TlBa2AlS4 in Pnma / HSE / calculated bandgap energy 3.81 eV
BeGaPSe in R3m / HSE06+D3 / calculated bandgap energy 2.27 eV
La2BiTaO7 in Cmcm / HSE / calculated bandgap energy 3.54 eV
Gd4NiHf2O12 in P-1 / r²SCAN / calculated bandgap energy 1.30 eV
TiSnO3 in R3m / HSE / calculated bandgap energy 2.66 eV; vs expt.: TiSnO3 (R-3): band gap = 1.82 eV (powder, diffuse reflectance)
ZrO2 in P-3m1 / HSE / calculated bandgap energy 5.53 eV; vs expt.: ZrO2 (P21/c): band gap = 5.5 eV
CdF2·2H2O in C2221 / HSE / calculated bandgap energy 5.73 eV
In2Ga3AlAs6 in P1 / HSE / calculated bandgap energy 1.26 eV
HfV2O4(OH)2 in Pnma / r2SCAN+U / calculated bandgap energy 1.05 eV
CuMg3AlTe5 in P3m1 / HSE / calculated bandgap energy 0.71 eV
V2W3Hg in P4/nmm / r²SCAN / calculated bandgap energy 0.00 eV
InS in Pnnm, start: r²SCAN / GW (G0W0@r2SCAN) / calculated bandgap energy 2.42 eV; vs expt.: band gap = 1.9 eV (orthorhombic)
MgSnN2 in R-3m / HSE / calculated bandgap energy 3.15 eV; vs expt.: MgSnN2 (alloy, Fm-3m): band gap = 2.3 eV
Cs2HgTe in Fm-3m / r2SCAN+rVV10 / calculated bandgap energy 2.08 eV
NaInSnO4 in Pmc21 / HSE / calculated bandgap energy 3.34 eV
TlAsO2 in Pbcm / HSE / calculated bandgap energy 3.22 eV
KTmZrSe4 in Pnma / HSE (remark: 4f levels left out) / calculated bandgap energy 1.52 eV
Ta7Hg2C6 in P-3m1, no spin / r²SCAN / calculated bandgap energy 0.00 eV
Li5Ga4Al11O10N10 in Pmc21 / HSEsol / calculated bandgap energy 5.05 eV
KS9 in C2 / HSE / calculated bandgap energy 2.53 eV
zinc-blende MgS / r2SCANh / calculated bandgap energy 4.73 eV
Mg5RhPd5Pb in I-4m2 / r²SCAN / calculated bandgap energy 0.00 eV
In32P31I in P-43m / HSE / calculated bandgap energy 0.00 eV
GaAlIr2Te8 in P2 / HSE / calculated bandgap energy 0.00 eV